Computed values

Calculations on a neutral Cs vacancy in Cs2K2HgAs2 [R-3m] (28-atom cell) with r2SCAN+rVV10 yield a calculated largest Eg near the Fermi energy of 0.966 eV and a calculated energy of the lowest unoccupied state relative to the highest occupied state of 0.000 eV.

With GW (G0W0 from r2SCAN), we obtain for MgMn2O4 [Fddd] a calculated largest Eg near the Fermi energy of 2.941 eV and a calculated energy of the lowest unoccupied state relative to the highest occupied state of 2.941 eV.

Calculations on the Ba_W defect (5-fold site) in La2W2O9 [P-1] (1 out of 4) with v2-sregTM yield a calculated largest Eg near the Fermi energy of 2.022 eV and a calculated energy of the lowest unoccupied state relative to the highest occupied state of 0.817 eV.

With HSE06 hybrid DFT, we obtain for In7Te10 [R32] a calculated largest Eg near the Fermi energy of 1.768 eV and a calculated energy of the lowest unoccupied state relative to the highest occupied state of 1.768 eV.

With DFT (PBEsol), we obtain for the Nb_Ti defect in Cs2TiP2 [Ibam] (1 out of 6) (remark: doubtful) a calculated largest Eg near the Fermi energy of 0.238 eV.

Calculations on Pb3SnS4 [Amm2] with HSE06 hybrid DFT yield a calculated largest Eg near the Fermi energy of 1.317 eV and a calculated energy of the lowest unoccupied state relative to the highest occupied state of 1.317 eV.

Calculations on the Sc_Zr defect in barium zirconium oxide [Imma] (1 out of 8) with HSE06 hybrid DFT yield a calculated largest Eg near the Fermi energy of 4.663 eV, a calculated energy of the lowest unoccupied state relative to the highest occupied state of 0.000 eV and a largest local magnetic moment (spin contribution) of 0.086 μB. In the lab, undoped BaZrO3 (perovskite, Pm-3m) shows a band gap of 5.0 eV (powder, optical spectroscopy).

Calculations on the Ga_Sc^{0} defect (site 1 of 2) in Sc3Ga3Al2N8 [P-4] (simulation box of 32 atoms) with TASK yield a calculated largest Eg near the Fermi energy of 3.971 eV and a calculated energy of the lowest unoccupied state relative to the highest occupied state of 3.971 eV.

With DFT (PBEsol), we obtain for the V_Al^{0} defect in RbAlC2O6 [R-3] (simulation box of 40 atoms) a calculated largest Eg near the Fermi energy of 4.477 eV and a calculated energy of the lowest unoccupied state relative to the highest occupied state of 0.000 eV.

With DFT-LDA, we obtain for the P_S defect (next to 1 Hf and 2 Sn) in a sheet of HfSnS4 (12.5% P-doped) a calculated largest Eg near the Fermi energy of 0.317 eV and a calculated energy of the lowest unoccupied state relative to the highest occupied state of 0.317 eV.

Calculations on ZnAlNO [Pca21] with r2SCAN meta-GGA yield a calculated largest Eg near the Fermi energy of 2.744 eV and a calculated energy of the lowest unoccupied state relative to the highest occupied state of 2.744 eV.

Calculations on the O_i^{0} defect in Sr4HfCoO8 [Cmmm] (simulation box of 28 atoms) with r2SCAN+rVV10 yield a calculated largest Eg near the Fermi energy of 0.616 eV and a calculated energy of the lowest unoccupied state relative to the highest occupied state of 0.616 eV.